DFT results

| crystal | space group | system | method | remark | result | lab value |
|---|---|---|---|---|---|---|
| rhombohedral Co2Pd2Mn | #160 | - | PET-OMat-S (machine-learned potential) | without LO-TO splitting | highest phonon wavenumber at q = 0 (without LO–TO splitting) 266 cm-1 | - |
| rhombohedral Be2Ir4GaAl | #166 | - | PET-OMat-S (machine-learned potential) | - | lowest zone-centre optic mode frequency (negative when imaginary) 94.99 cm-1 | - |
| orthorhombic Fe2Co3Ag3 | #47 | - | DFT-PBE | - | formation energy per atom 0.35 eV/atom | - |
| tetragonal calcium lanthanum sulfide | #122 | - | DFT-PBEsol | - | formation energy per atom -2.25 eV/atom | - |
| monoclinic RuRhAl2 | #10 | - | WC | - | theoretical band gap 0.00 eV | - |
| trigonal Sb2AlNP2 | #156 | - | DFT-PBE | - | lowest zone-centre optic mode frequency (negative when imaginary) 26.54 cm-1 | - |
| trigonal InGa3Se2S2 | #156 | -2.25% biaxial strain in the (0001) plane | GW (G₀W₀@PBE) | - | theoretical band gap 2.21 eV | - |
| RhNiAuZn | F-43m | - | DFT (r2SCAN) | - | magnetization M 0.24 μB/atom | - |
| tetragonal BaLaVO4 | #107 | - | PBE+U | - | largest single-site spin moment (m_max) 1.830 Bohr magnetons | - |
| cubic NaNbF3 | #221 | at 12 GPa | DFT-PBEsol | - | volume 13.8 Å³/atom | - |
| orthorhombic HfV3Si8 | #38 | - | rSCAN | - | theoretical band gap 0.00 eV | - |
| rhombohedral InTaO2 | #166 | at 15 GPa | DFT-PBEsol | - | unit-cell parameter a 2.865 angstrom; unit cell dimension c 20.84 angstrom; ρ_calc 11.02 g cm⁻³; mean nearest-neighbour distance 2.260 angstrom; minimum distance from In to its nearest neighbors 2.735 angstrom; longest In–X distance (X = first-shell neighbor) 2.865 angstrom | - |
| orthorhombic HfSi3O8 | #21 | - | PBEsol+U | doubtful | harmonic mean of the directional hole effective masses 2.381 m_0 | - |
| monoclinic Hf2ZrSe4Te2 | #12 | +4.5% biaxial strain in the (100) plane, other dimensions held | PBE+D3(BJ) | doubtful: the gap is so narrow that the bands may be crossed or inverted | theoretical band gap 0.09 eV | - |
| Sc2In2SeS3Te2 | - | sheet | DFT-PBEsol | - | theoretical E_g (direct) 0.246 eV | - |
| SnGe3Br8 | P-6m2 | -3% biaxial strain in the (0001) plane | rev-vdW-DF2 | - | unit-cell parameter a 3.805 angstrom; unit cell dimension c 29.73 angstrom; ρ_calc 4.346 g cm⁻³; mean nearest-neighbour distance 2.875 angstrom; minimum distance from Sn to its nearest neighbors 2.975 angstrom; longest Sn–X distance (X = first-shell neighbor) 2.975 angstrom | - |
| rhombohedral Li6WO6 | #148 | - | PET-MAD-S 1.6 (machine-learned potential) | - | volume 9.7 Å³/atom | - |
| monoclinic SnCdGe2N4 | #8 | on the lattice of SnZnGe2N4 | PBE0@PBE | - | theoretical band gap 1.38 eV | - |
| hexagonal WMoS2Se2 | #187 | +1.5% biaxial strain in the (0001) plane | PBE+D3(BJ) | - | strain along the (0001) plane normal -0.517 % | - |
| rhombohedral CdInAlO4 | #160 | +0.75% biaxial strain in the (0001) plane | DFT-PBEsol | - | strain along the (0001) plane normal -0.657 % | - |
| rhombohedral cobalt(II) carbonate | #167 | - | DFT-PBEsol | - | volume 9.0 Å³/atom | volume 9.39 Å³/atom (diffraction) |
| orthorhombic Hf3N2O3 | #63 | - | DFT-PBE | - | CBM effective mass 0.93 m_0 | - |
| SrCo2O3 | Cmmm | no spin | DFT-PBEsol | - | N(E) within ~0.4 eV of E_F 1.047 states/eV per atom | - |
| tetragonal NaYBi | #139 | - | revPBE | - | N(E) within ~0.2 eV of E_F 0.442 states/eV per atom | - |
| monoclinic InScO3 | #12 | - | DFT-PBEsol | - | volume 12.6 Å³/atom | - |
| monoclinic Si2CO6 | #5 | +2% uniaxial strain along [010], other dimensions held | DFT-PBE | - | CBM effective mass 0.54 m_0 | - |
| tausonite (strontium titanium oxide) | - | -0.8% uniaxial strain along [110] | DFT-PBEsol | - | energy relative to the unstrained structure 0.711 meV atom⁻¹; applied uniaxial stress (σ > 0 for tension) -2.335 GPa | - |
| monoclinic RuCo5 | #10 | - | revPBE | - | N(E) within ~0.2 eV of E_F 1.346 states/eV per atom; spin polarization near the Fermi level -46.90 %; largest single-site spin moment (m_max) 1.825 Bohr magnetons | - |
| rhombohedral BiSbSe2Te | #160 | - | revPBE+D3 | - | formation energy per atom -0.25 eV/atom | - |
| MnS | R-3m | -1.6% biaxial strain in the (0001) plane | DFT-PBEsol | - | magnetization M 0.00 μB/atom | - |
| monoclinic CaMgZn4As4 | #10 | -3.6% biaxial strain in the (001) plane | PET-OMAD-S (machine-learned potential) | - | volume 18.7 Å³/atom | - |
| monoclinic Re3SSe4Te | #8 | - | r²SCAN+rVV10 | - | N(E) within ~0.2 eV of E_F 0.387 states/eV per atom | - |